{"compound": "2H-WS2", "system": "neutral sulfur vacancy (V_S), 24-atom cell, S-rich growth conditions", "method": "rev-vdW-DF2", "formation energy [eV]": 3.40}
{"compound": "RuNiSi2 (ruthenium nickel silicide)", "space_group": "Pmn2_1", "method": "DFT (PBE)", "bulk modulus [GPa]": 195}
{"compound": "hcp Co", "space_group": "P63/mmc", "system": "(10-10) surface, 8.6 Å film", "method": "DFT (PBE)", "mean distance to the nearest neighbour [Å]": 2.443, "distance between the film's outermost nuclei [Å]": 7.036, "shortest distance between two atoms [Å]": 2.427}
{"compound": "BiSbTe3", "space_group": "R3m", "system": "isolated sheet, 2 layers thick", "method": "HSE06@PBE", "remark": "doubtful", "ionization energy [eV]": 4.90}
{"compound": "Mo3TlTe3 (molybdenum thallium telluride)", "space_group": "P6_3/m", "system": "(0001) slab, film thickness 9.2 Å", "method": "HSEsol", "electron affinity [eV]": 4.38}
{"compound": "CoPdGe (cobalt palladium germanide)", "space_group": "P4/nmm", "system": "(100) slab, film thickness 3.6 Å", "method": "DFT (PBEsol)", "work function [eV]": 4.74}
{"compound": "B2 InPd", "method": "DFT (PBEsol)", "density of states within about 0.2 eV of the Fermi level [states/eV per atom]": 0.347, "mean Fermi velocity [10⁵ m/s]": 10.45}
{"compound": "Mn2SiGe", "space_group": "P2_1", "method": "DFT-LDA", "magnetic moment [μB per atom]": 0.47, "experiment": "MnSi0.5Ge0.5 (alloy, B20 cubic chiral, P213): saturation moment per atom 0.5 μB (high-field magnetization)"}
{"compound": "SnSiO4", "space_group": "Cmmm", "system": "In substituting for Sn, 1 in 4", "method": "r2SCAN meta-GGA", "lattice constant a [Å]": 6.293, "lattice constant b [Å]": 6.491, "lattice constant c [Å]": 2.947, "mean distance from the doped site to its 6 nearest neighbours [Å]": 2.102, "change in volume per atom [%]": 1.510}
{"compound": "Cd12S10TeSe", "space_group": "P1", "method": "MS2", "electron effective mass [electron masses]": 0.14}
{"compound": "Zn4Be2Hg3Cd3S12", "space_group": "Cm", "method": "PET-OMat-S+D3(BJ) (machine-learned potential)", "bulk modulus [GPa]": 66}
{"compound": "LiBaF3", "space_group": "Pm-3m", "method": "HSE06@PBE", "calculated widest gap near the Fermi level [eV]": 8.775, "calculated gap between filled and empty levels [eV]": 8.775, "experiment": "optical gap 10.08 eV (single crystal, VUV absorption edge)"}
{"compound": "AuCu3-type YSn3", "space_group": "Pm-3m", "system": "(111) surface, 5.4 Å film", "method": "r2SCAN meta-GGA", "work function [eV]": 4.02}
{"compound": "Hf2Se3S", "space_group": "Cm", "system": "sheet, 2 layers", "method": "DFT (PBEsol)", "ionization energy [eV]": 5.58}
{"compound": "intermetallic InBi", "space_group": "F-43m", "system": "substitutional mercury impurity at the indium site (Hg_In), site fraction 1/16", "method": "DFT-LDA", "density of states within about 0.4 eV of the Fermi level [states/eV per atom]": 0.204}
{"compound": "MnCrGe2", "space_group": "Fm-3m", "system": "(110) surface, 4.1 Å film", "method": "DFT-LDA", "magnetic moment [μB per atom]": 1.14}
{"compound": "intermetallic CoPd", "system": "(11-20)-oriented film, ~8 Å thick, outermost Pd replaced by Pt", "method": "AM05", "density of states within about 0.2 eV of the Fermi level [states/eV per atom]": 1.283, "spin polarisation near the Fermi level [%]": -83.10, "largest spin moment on one atom [μB]": 2.046}
{"compound": "BeCd4Zn3Te8 (beryllium cadmium zinc telluride)", "space_group": "Pm", "system": "neutral cadmium vacancy (V_Cd) (site 4 of 4), 32 atoms/cell", "method": "DFT-LDA", "calculated widest gap near the Fermi level [eV]": 1.041, "calculated gap between filled and empty levels [eV]": 0.000}
{"compound": "Ge9Sn", "space_group": "R3m", "system": "neutral germanium vacancy (V_Ge) (site 4 of 9), 30 atoms/cell", "method": "DFT (PBEsol)", "density of states within about 0.4 eV of the Fermi level [states/eV per atom]": 0.238}
{"compound": "CuP2 (copper phosphide)", "space_group": "P2_1/c", "system": "substitutional silver impurity at the copper site (Ag_Cu), site fraction 1/8", "method": "DFT (PBEsol)", "substitution energy [eV]": 0.54}
{"compound": "CdZn2S3 (cadmium zinc sulfide)", "space_group": "I-4m2", "system": "(100) slab, film thickness 5.9 Å", "method": "HSE06@PBE", "electron affinity [eV]": 3.65}
{"compound": "K2Hg2BiSb (potassium mercury bismuth antimonide)", "space_group": "P-6m2", "system": "substitutional cadmium impurity at the mercury site (Cd_Hg) (next to 3 Sb), site fraction 1/8", "method": "PET-OMat-S (machine-learned potential)", "substitution energy [eV]": -0.08}
{"compound": "C15 Rh2Y", "system": "substitutional lanthanum impurity at the yttrium site (La_Y), with 25% lanthanum", "method": "r2SCAN meta-GGA", "density of states within about 0.4 eV of the Fermi level [states/eV per atom]": 0.650}
{"compound": "InLiO (indium lithium oxide)", "space_group": "P4/mmm", "system": "(110) slab, film thickness 8.6 Å", "method": "DFT (PBE)", "work function [eV]": 4.10}